Calculated properties

LDA run on Pt2GeSi (Pmc2_1) finished: unit-cell parameter a = 3.638 Å, cell parameter along the b axis = 5.969 Å, c-axis lattice parameter = 5.626 Å, mass density = 13.34 g/cm³, mean distance to the closest neighbouring atom = 2.420 Å, shortest interatomic distance d_min = 2.380 Å
r²SCAN run on B2 TiZn (Pm-3m) finished: unit-cell parameter a = 3.124 Å [experimental value: a = 3.146 Å (B2 (CsCl type))]
GGA-PBEsol run on Zn4S3Se (Pm), In substituting for Zn (site 1 of 4), 25% In finished: unit-cell parameter a = 6.633 Å, cell parameter along the b axis = 3.892 Å, c-axis lattice parameter = 6.825 Å, mean distance between the dopant and its 4 nearest neighbours = 2.634 Å, atomic volume change ΔΩ/Ω0 = 9.823 %
GGA-PBE run on zinc chloride (ZnCl2) (I-42d) finished: unit-cell parameter a = 5.768 Å, c-axis lattice parameter = 10.10 Å, mass density = 2.694 g/cm³, mean distance to the closest neighbouring atom = 2.298 Å, shortest interatomic distance d_min = 2.298 Å [experimental value: a = 5.398, c = 10.33 Å (powder, X-ray diffraction), density 2.91 g/cm³ (α)]
GGA-PBEsol run on dibarium nitride (Ba2N) (R-3m) finished: unit-cell parameter a = 3.941 Å, c-axis lattice parameter = 22.47 Å, mass density = 4.758 g/cm³, mean distance to the closest neighbouring atom = 2.717 Å, shortest interatomic distance d_min = 2.717 Å [experimental value: a = 4.029, c = 22.425 Å (293 K)]
GGA-PBEsol run on KFeSe2 (C2/c) finished: unit-cell parameter a = 7.117 Å, cell parameter along the b axis = 11.52 Å, c-axis lattice parameter = 5.421 Å
LDA run on LaH3O3 (P63/m) finished: unit-cell parameter a = 6.380 Å, c-axis lattice parameter = 3.747 Å, mass density = 4.776 g/cm³, mean distance to the closest neighbouring atom = 1.197 Å, average distance from La to its 9 nearest neighbors = 2.522 Å [experimental value: a = 6.528, c = 3.858 Å (hexagonal, X-ray diffraction), density 4.445 g/cm³ (hexagonal)]
GGA-PBEsol run on GeSiO4 (C2) finished: unit-cell parameter a = 8.925 Å, cell parameter along the b axis = 5.055 Å, c-axis lattice parameter = 8.427 Å, mass density = 2.878 g/cm³, conventional unit-cell parameter β = 90.89 °, average distance from Si to its 4 nearest neighbors = 1.622 Å